Computed values

crystal & symmetry & case & measured & theory & remark & result \\
\hline
NaMnP & #129 & - & ordered moment 3.63 μB (for Mn, at 15 K, by neutron diffraction) & DFT-PBE & - & N(E) within ~0.2 eV of EF 0.519 states/eV per atom; spin polarization near the Fermi level -34.22 %; highest spin moment of any atom 1.361 μB \\
Ni2In3 & - & (0001)-cut slab, thickness t ≈ 10 Å & - & DFT-PBEsol & - & N(E) within ~0.2 eV of EF 0.450 states/eV per atom \\
CeLaTe6 & #38 & - & - & PBE+D3(BJ) & doubtful & N(E) within ~0.2 eV of EF 0.627 states/eV per atom; spin polarization near the Fermi level 59.33 % \\
Ti2PtAu & #123 & (110) facet, 8.0 Å thick layer & - & DFT-PBE & - & N(E) within ~0.2 eV of EF 1.135 states/eV per atom \\
W2CoB2 & #71 & - & - & DFT-PBEsol & - & N(E) within ~0.2 eV of EF 0.476 states/eV per atom \\
tantalum nitride & - & (11-20)-cut slab, ca. 7 Å thick, outermost tantalum exchanged for molybdenum & - & DFT-r2SCAN & - & N(E) within ~0.2 eV of EF 0.342 states/eV per atom; spin polarization near the Fermi level -51.51 %; highest spin moment of any atom 0.342 μB \\
TiIrSi2 & #26 & - & - & DFT-PBEsol & - & N(E) within ~0.2 eV of EF 0.612 states/eV per atom \\
WP & P-6m2 & (11-20) surface, 4.8 Å film & - & DFT (LDA) & - & N(E) within ~0.2 eV of EF 0.286 states/eV per atom \\